According to HSEsol, RuO4 [C2/c] (-0.75% biaxial strain in the (100) plane) has a calculated minimum direct band gap of 3.539 eV.
At the PET-OMat-S (machine-learned potential) level, L10 NiFe [P4/mmm] shows an average volume per atom of 11.2 Å³/atom. Experimentally, it has a volume of 11.49 Å³/atom (diffraction).
According to DFT-r2SCAN, Ga2PSb [P-4m2] (ordered P-4m2 structure with 33% unlike-atom pairs) has a unit cell dimension a of 4.097 angstrom, a unit-cell parameter c of 23.15 angstrom, a ρ of 4.995 g/cm3 and a mean nearest-neighbour distance of 2.488 angstrom.
According to DFT-r2SCAN, KBiHf2O6 [Pmm2] (+3% uniaxial strain along [010]) has an average volume per atom of 14.2 Å³/atom.
At the DFT-PBEsol level, yuanjiangite (AuSn) ((11-20) biaxial strain, ε = -1.5%) (remark: without LO-TO splitting) shows a highest optical phonon frequency at Γ of 178 cm-1.
According to PET-OMat-S+D3(BJ) (machine-learned potential), Cd2Zn3S5 [R3m] (-3% biaxial strain in the (11-20) plane) has a strain energy of 12.97 meV/atom and a ⟨σ_∥⟩ (tension positive) of -3.033 GPa.
At the vdW-DF-cx level, CdI2-type tin diselenide shows a Voigt–Reuss–Hill shear modulus of 17.92 GPa, an E_Hill of 46.17 GPa, an elastic constant C11 of 99.91 GPa, an elastic constant C12 of 28.59 GPa, an elastic constant C13 of 23.74 GPa and an elastic constant C33 of 31.27 GPa.
According to DFT-PBE, a two-dimensional (2D) nanosheet of Sb2SeTe2 has a hole effective mass (harmonic mean over directions) of 0.234 m_0.
At the DFT-PBEsol level, CdPtH6 [R-3] (at 6 GPa) shows a unit cell dimension a of 4.341 angstrom, a unit-cell parameter c of 11.60 angstrom, a ρ of 8.252 g/cm3, a mean nearest-neighbour distance of 1.687 angstrom, a shortest Cd nearest-neighbour distance of 2.048 angstrom and a first-shell Cd bond distance (max.) of 2.048 angstrom.
At the DFT-PBEsol level, Na4Cr4PAs3 [Pmm2] (+0.8% uniaxial strain along [001]) shows a calculated bandgap energy of 0.00 eV.
According to DFT-PBEsol, SrZn13 [Fm-3c] ((001) biaxial strain, ε = -3%) has a ρ of 7.515 g/cm3, a mean nearest-neighbour distance of 2.521 angstrom, a shortest Zn nearest-neighbour distance of 2.443 angstrom, a first-shell Zn bond distance (max.) of 2.961 angstrom and an out-of-plane strain normal to (001) of 1.501 %.
At the PBEsol+D3(BJ) level, Laves phase KBi2 (remark: doubtful: it includes the strain energy of another functional's geometry) shows a formation energy of -0.31 eV/atom.
According to DFT-PBEsol, Dy2Hf2O7 [Fd-3m] (+1.5% uniaxial strain along [110]) has a largest atomic spin magnetic moment of 4.816 μ_B and a uniaxial stress σ (positive in tension) of 3.767 GPa.
At the DFT-PBEsol level, TlCl (thallium chloride) [Cmcm] (remark: doubtful) shows an electron effective mass of 0.28 m_0. As measured, TlCl (Pm-3m) has an electron mass of 0.56 m_e (polaron mass, low temperature, cyclotron resonance).
At the SevenNet-l3i5 (machine-learned potential) level, Pt2Ru3 [I4/mmm] shows an average volume per atom of 14.7 Å³/atom.
According to PET-OMAD-S (machine-learned potential), TaMo3 [Cmmm] has a formation energy of -0.05 eV/atom.
According to DFT-r2SCAN, HgZnS2 [Cm] has a hole effective mass (harmonic mean over directions) of 0.273 m_0.
According to DFT-PBE, PdPt5GeSi5 [Pm] has a ρ of 11.90 g/cm3, a mean nearest-neighbour distance of 2.464 angstrom, a unit cell dimension a of 6.087 angstrom, a lattice constant b of 3.479 angstrom, a unit-cell parameter c of 8.536 angstrom and a conventional unit-cell parameter β of 91.32 degrees.
According to PET-OMAD-S (machine-learned potential), Ti3VWC5 [R3m] has an elastic constant C44 of 185.9 GPa, a ν (Hill average) of 0.257, a polycrystalline longitudinal sound velocity of 8.073 km/s, a transverse wave speed c_T in a polycrystalline solid of 4.620 km/s and a θ_D from the mean sound velocity of 716.1 K.
According to PET-OMat-S (machine-learned potential), Ta2VN3 [P-6m2] (remark: without LO-TO splitting) has a highest optical phonon frequency at Γ of 564 cm-1.
According to DFT-PBE, Ba2SrHfTi2O9 [Cmmm] (ε_biax = +2% in the (001) plane, all other strains zero) has a strain energy of 11.53 meV/atom and a ⟨σ_∥⟩ (tension positive) of 6.856 GPa.
At the PET-OMAD-S (machine-learned potential) level, ScCu2 [I4/mmm] (at a pressure of 15 GPa) shows an average volume per atom of 13.0 Å³/atom.
According to DFT-PBEsol, LiPF6 (lithium hexafluorophosphate) [R-3] has a calculated minimum direct band gap of 7.594 eV.
According to PET-MAD-S 1.6 (machine-learned potential), ZrSiC2 [R3m] has an average volume per atom of 13.4 Å³/atom.